Within r2SCAN+rVV10, Be2Se3Zn (P3m1) is found to have a volume of 18.8 Å³/atom.
AgCrO6Se2 (R-3) was studied in r²SCAN, where its volume equals 12.9 Å³/atom.
K4Hf2(O2)F10 (C2/m) was studied in r2SCAN0, where its volume equals 14.6 Å³/atom.
Within HSE, AsCuSe (Pnma) is found to have a volume of 21.8 Å³/atom. In experiments on AsCuSe (Pbcn), the volume is 21.29 Å³/atom (diffraction).
Within r2SCAN+D4, CIY (P2_1/c) is found to have a volume of 25.3 Å³/atom. Experiment gives CIY (C2/m) a volume of 24.03 Å³/atom (diffraction).
Within r2SCAN+rVV10, AlOs2Ta (Fm-3m) is found to have a volume of 14.7 Å³/atom.
Sr3LaAgMn2O9 (P321) was studied in r²SCAN, where its volume equals 13.2 Å³/atom.
beta-europium(II) orthosilicate was studied in r²SCAN, where its volume equals 13.8 Å³/atom. Measurements on Eu2SiO4 (Pnma) find a volume of 14.10 Å³/atom (diffraction).
Within r²SCAN, N4O2Ti9 (P-3c1) is found to have a volume of 11.1 Å³/atom.
Within r²SCAN, ReTaVW (F-43m) is found to have a volume of 15.3 Å³/atom.
BaCuAsSe3 (P-3) was studied in r2SCAN+rVV10, where its volume equals 28.1 Å³/atom.
GaOs2Ta (Fm-3m) was studied in GGA-PBEsol, where its volume equals 14.7 Å³/atom.
Within r²SCAN, AuCa2Cu9 (Immm) is found to have a volume of 15.3 Å³/atom.
Within r2SCAN+rVV10, MgN3Zr2 (Immm) is found to have a volume of 11.5 Å³/atom.
silver metasilicate (Ag2SiO3) (P2_1/c) was studied in r²SCAN, where its volume equals 13.4 Å³/atom. Experiment gives Ag2SiO3 (P212121) a volume of 13.35 Å³/atom (diffraction).
C3Nb2S2Ta2 (R3m) was studied in r2SCAN+D4, where its volume equals 13.7 Å³/atom.
N4TaYZr (Pnma) was studied in GGA-PBEsol, where its volume equals 14.3 Å³/atom.
Ca2InSb13 (Fm-3m) was studied in r2SCAN+rVV10, where its volume equals 29.6 Å³/atom.
ordered BeTe0.5Se0.5 (P-4m2) was studied in r2SCAN+rVV10, where its volume equals 19.7 Å³/atom.
Within r²SCAN, As2Ge2Hf2Zn (P-4m2) is found to have a volume of 18.7 Å³/atom.
ordered Zr0.5Ti0.5Te3 (Pm) was studied in r2SCAN+rVV10, where its volume equals 28.4 Å³/atom.
Cs5NiO4 (Pbca) was studied in r2SCAN+U, where its volume equals 26.6 Å³/atom.
Li2SiS3 (Cmc21) was studied in r2SCAN+rVV10, where its volume equals 19.3 Å³/atom.
Ti5N6 (C2/m) was studied in r²SCAN, where its volume equals 10.0 Å³/atom.
Within HSE06+D3, AsGaIn2S3 (P3m1) is found to have a volume of 22.8 Å³/atom.
Within r2SCAN+rVV10, Sb4Sn (R-3m) (without spin polarization) is found to have a volume of 30.2 Å³/atom.
Mg4O5Ti (P2/c) was studied in r2SCAN+U, where its volume equals 9.5 Å³/atom.
Within r2SCAN+rVV10, NaIn5Te6 (P-3m1) is found to have a volume of 29.6 Å³/atom.
Within r²SCAN, AsGeLaO6 (P312) is found to have a volume of 12.3 Å³/atom.
LiMgTi2NbC2O3 (R3m) was studied in r²SCAN, where its volume equals 10.0 Å³/atom.
monoclinic LaTaO4 (P21/c) was studied in HSE, where its volume equals 13.6 Å³/atom. Measurements on LaTaO4 (P21/c) find a volume of 13.59 Å³/atom (diffraction).
As6Be2Zn7 (P2_1) was studied in r²SCAN, where its volume equals 18.1 Å³/atom.